First-principles data

Formula  Symmetry  System  experiment  Method  Result
WSe2  R3m, No. 160  on the lattice of WS2  unstrained WSe2 (2H): band gap 1.2 eV (indirect, bulk, approximate)  MS2  calculated energy gap 0.75 eV
HfO2  P4_2/nmc, No. 137  -  HfO2 (P21/c): band gap 5.9 eV  GW (G0W0 from PBE)  calculated energy gap 6.34 eV
Zr3Al3C5  P6_3/mmc, No. 194  -  -  PBEsol  volume per atom 12.0 Å³ per atom
BaSrSi4  P2/m  -  -  PET-MAD-S 1.6 (machine-learned potential)  frequency of the lowest Γ-point optical mode (negative values denote imaginary frequencies) 85.12 cm⁻¹
Mo4S4SeTe3  Cm, No. 8  -1.6% biaxial strain in the (100) plane  -  PBE+D3(BJ)  strain energy 7.489 meV atom⁻¹; average in-plane normal stress (+ tensile, − compressive) -3.701 GPa
L12 Pt3In  -  -  -  PET-OMat-S (machine-learned potential)  frequency of the lowest Γ-point optical mode (negative values denote imaginary frequencies) 93.69 cm⁻¹
AlCu  P-1  -  AlCu (η, C2/m): density 5.31 g/cm³  PBE  unit-cell parameter a 4.122 Å; lattice parameter b 6.396 Å; cell length c 6.400 Å; density 5.294 g/cm^3; average nearest-neighbour interatomic distance 2.474 Å; shortest interatomic distance involving Cu 2.414 Å
Si2N2O  Cmc2_1, No. 36  at 16 GPa  -  GW (G0W0 from PBE)  calculated energy gap 7.80 eV